Simulation summary

With SCAN, we obtain for rock-salt TaC (space group Fm-3m) a mean density of states in a window of roughly ±0.2 eV centred on E_F of 0.301 states/eV per atom and a mean Fermi speed of 10.03 10⁵ m/s.
With DFT-PBEsol, we obtain for LaCuSi (space group P63/mmc) a mean atomic volume of 20.7 Å³ per atom. Measurements on LaCuSi (P63/mmc) find a volume of 21.41 Å³/atom (diffraction).
With revPBE, we obtain for SiO2 (space group I41/amd) a formation enthalpy of -2.31 eV per atom. When SiO2 (alpha quartz, P3121) is measured, the formation enthalpy is -910.94 kJ/mol.
Calculations on cubic SrF2 (space group Fm-3m) (-3.6% biaxial strain in the (001) plane) with PBE+D3(BJ) yield a strain energy per atom of 18.30 meV/atom and an avg. in-plane stress (+ = tension) of -5.115 GPa.
With DFT-PBEsol, we obtain for BaCaS2 (space group P4/mmm) a polycrystalline shear wave velocity of 2.911 km/s and a θ_D from the mean sound velocity of 318.3 K.
Calculations on YLuPt2Sb2 (space group P-4m2) with PET-OMAD-S (machine-learned potential) yield a mean atomic volume of 22.9 Å³ per atom.
With DFT-PBEsol, we obtain for GaAlAs2 (space group P3m1) (uniaxial strain ∥ [0001]: +2.4%) a strain energy per atom of 5.463 meV/atom and a stress along the uniaxial loading direction (positive for tension) of 3.174 GPa.
Calculations on Ag with WC yield a mean atomic volume of 17.0 Å³ per atom. In experiments on it, the volume is 17.06 Å³/atom (diffraction).
With MACE-MPA-0 (machine-learned potential), we obtain for Ta3Ru2Al (space group P4/mmm) a B_0 of 188 GPa.
Calculations on HfNb3N4 (space group P-6m2) with PET-MAD-S 1.6 (machine-learned potential) yield a formation enthalpy of -1.49 eV per atom.
Calculations on rock-salt CaS with PBE+D3(BJ) yield a computed E_g^dir of 3.148 eV. When CaS (Fm-3m) is measured, the smallest direct gap is 5.34 eV (NaCl type, single crystal, 2 K, direct gap at X point).
With DFT-r2SCAN, we obtain for AgAl (space group I41/amd) a mean density of states in a window of roughly ±0.2 eV centred on E_F of 0.339 states/eV per atom and a mean Fermi speed of 10.34 10⁵ m/s.